1. Sr2ScO3F (P4/nmm, tetragonal): r²SCAN calculated widest gap near the Fermi level 4.292 eV, calculated gap between filled and empty levels 4.292 eV [expt.: Sr2ScO3F (K2MgF4-type layered perovskite, I4/mmm): band gap = 5.38 eV (powder, diffuse reflectance spectroscopy)]
2. Mo2SSe2Te (P-6m2, hexagonal): HSE calculated widest gap near the Fermi level 0.573 eV, calculated gap between filled and empty levels 0.573 eV
3. CdZn3Se2Te2 (R3m, rhombohedral), neutral vacant selenium site (next to 4 Zn), periodic cell with 32 atoms: HSE calculated widest gap near the Fermi level 1.548 eV, calculated gap between filled and empty levels 1.548 eV
4. GaB4P5 (Imm2, orthorhombic): HSE calculated widest gap near the Fermi level 0.953 eV, calculated gap between filled and empty levels 0.953 eV
5. chalcopyrite CuBSe2 (I-42d, tetragonal), gallium-on-copper substitution, 1/8 substitution: OFR2 calculated widest gap near the Fermi level 0.237 eV, calculated gap between filled and empty levels 0.000 eV
6. stannite CCdTS (I-42m, tetragonal): HSE (remark: doubtful) calculated widest gap near the Fermi level 1.112 eV [expt.: band gap = 1.39 eV (tetragonal)]
7. YMoN3 (C2/c), V substituting for Mo, 1 in 8: DSH (remark: doubtful) calculated widest gap near the Fermi level 1.700 eV
8. CsNaSe (P4/nmm, tetragonal), neutral interstitial selenium, periodic cell with 24 atoms: DD-PBE0 calculated widest gap near the Fermi level 3.743 eV, calculated gap between filled and empty levels 3.743 eV
9. BaMg2Sb2 (I4/mmm, tetragonal): HSE calculated widest gap near the Fermi level 0.868 eV, calculated gap between filled and empty levels 0.868 eV
10. HgGa4As4Se (R3m): HSE calculated widest gap near the Fermi level 0.951 eV, calculated gap between filled and empty levels 0.951 eV
11. Y2CI2 (R-3m, rhombohedral), neutral vacant yttrium site, periodic cell with 35 atoms: HSE06+D3(BJ) (remark: doubtful) calculated widest gap near the Fermi level 0.589 eV
12. Pb3CdSn3Te7 (P1, triclinic), neutral antisite tellurium on the lead sublattice (site 2 of 3), periodic cell with 28 atoms: HSE calculated widest gap near the Fermi level 0.510 eV, calculated gap between filled and empty levels 0.510 eV